First-principles data

Within PBE, MgGePBi [R3m, No. 160] (P = 4 GPa) (remark: doubtful) is found to have a density of states within about 0.2 eV of the Fermi level of 0.326 states/eV per atom. AlNbO4 [Cmmm] (+2% uniaxial strain along [001]) was studied in LDA, where its lowest optical phonon at the zone centre (negative if imaginary) equals -51.22 cm⁻¹, its mean electronic relative permittivity equals 5.150 and its long-wavelength refractive index (mean over directions) equals 2.269. Within PBE, InAlNSb [R3m] (-0.75% uniaxial strain along [1-100]) is found to have a volume of 22.2 Å³/atom. ordered PbS0.5Se0.5 [C2/m, No. 12] was studied in LDA, where its density equals 8.280 g/cm³ and its mean distance to the nearest neighbour equals 2.956 Å. Measurements on CaSO4 (oC24, Cmcm) find a = 6.24 Å (on the paper's own axes). Measurements on unstrained CaSO4 (anhydrite, Cmcm) find a density of 2.9 g/cm³ (specific gravity). anhydrite II (calcium sulphate) (ε_biax = +0.5% in the (100) plane) was studied in PBEsol, where its lattice constant a equals 6.980 Å, its lattice constant b equals 6.214 Å, its lattice constant c equals 7.038 Å, its density equals 2.962 g/cm³, its mean distance to the nearest neighbour equals 1.630 Å and its shortest distance from Ca to its first shell of neighbours equals 2.354 Å. Measurements on unstrained HgSe (zincblende, F-43m) find a bulk modulus of 51.7 GPa. Within MACE-MPA-0 (machine-learned potential), zinc-blende HgSe [F-43m] (on the lattice of CdSe) is found to have a bulk modulus of 44 GPa. An isolated sheet of GdLuBr6 was studied in PBE, where its ionization energy equals 7.51 eV. ordered Mg0.5Zn0.5O [R3m, No. 160] (ε_biax = +1.6% in the (0001) plane) was studied in PBE, where its lowest optical phonon at the zone centre (negative if imaginary) equals 123.7 cm⁻¹ and its mean electronic relative permittivity equals 3.885. Nb2CN [P3m1, No. 156] (ε_biax = +1.5% in the (0001) plane) was studied in PBEsol, where its volume equals 13.4 Å³/atom. tungsten tetraboride [Immm, No. 71] was studied in LDA (VWN), where its calculated band gap equals 0.00 eV. ScRh [Pm-3m] (on the lattice of YRh) was studied in LDA, where its density of states within about 0.2 eV of the Fermi level equals 0.497 states/eV per atom, its shear modulus (Hill average) equals 31.89 GPa, its Young's modulus (Hill average) equals 82.56 GPa, its elastic constant C11 equals 118.2 GPa, its elastic constant C12 equals 41.28 GPa and its elastic constant C44 equals 28.14 GPa. Within PBE, CdHgSeTe [P3m1] is found to have a density of 6.476 g/cm³, a mean distance to the nearest neighbour of 2.735 Å, a lattice constant a of 4.550 Å, a lattice constant c of 7.431 Å and a mean distance from the Hg site to its 4 nearest neighbours of 2.788 Å. CaOsO3 [I4/mcm, No. 140] was studied in LDA (remark: doubtful: it includes the strain energy of another functional's geometry), where its formation energy equals -2.06 eV/atom. Within PBEsol, ordered BaZr0.5Ti0.5O3 [P4/mmm, No. 123] (ε_biax = +1% in the (100) plane) (remark: without LO-TO splitting) is found to have a highest zone-center phonon frequency of 662 cm-1. Within MACE-MPA-0 (machine-learned potential), LaGe2TaO6 [C2/m] is found to have a shear modulus (Hill average) of 37.49 GPa and a Young's modulus (Hill average) of 97.57 GPa. In experiments on unstrained GdTaO4 (P2/c), the volume is 12.61 Å³/atom (diffraction). M'-gadolinium tantalate (ε_biax = +1% in the (001) plane) was studied in PET-OMat-S (machine-learned potential), where its volume equals 13.1 Å³/atom. RuRh [P2/m, No. 10] was studied in AM05, where its density of states within about 0.2 eV of the Fermi level equals 1.050 states/eV per atom. In2NiSn [P4/mmm, No. 123] was studied in WC, where its density of states within about 0.2 eV of the Fermi level equals 0.498 states/eV per atom and its mean Fermi velocity equals 7.310 10⁵ m/s. Within WC, TiRh [Pm-3m] (on the lattice of FeRh) is found to have a density of states within about 0.2 eV of the Fermi level of 1.286 states/eV per atom and a mean Fermi velocity of 3.732 10⁵ m/s. Experiment gives unstrained Li (phase not stated) a band gap of 0 eV (a metal, no gap). hexagonal close-packed metallic lithium (ε_biax = +1.2% in the (11-20) plane) was studied in AM05, where its calculated band gap equals 0.00 eV. Within PBE, ordered Mg0.4Zn0.6O [Cm, No. 8] is found to have a mean electron effective mass of 0.26 m_e. Within PBE+U, KPbVO4 [Pnma, No. 62] is found to have a formation energy of -2.20 eV/atom. Ru3CoAl6 [P3m1] was studied in PBEsol, where its formation energy equals -0.42 eV/atom. Sn5SSe4 [R-3m] (+0.5% biaxial strain in the (0001) plane) was studied in PBEsol, where its lattice constant a equals 4.199 Å, its lattice constant c equals 50.84 Å, its density equals 6.042 g/cm³, its mean distance to the nearest neighbour equals 2.950 Å, its shortest distance from Sn to its first shell of neighbours equals 2.893 Å and its longest distance from Sn to its first shell of neighbours equals 2.975 Å.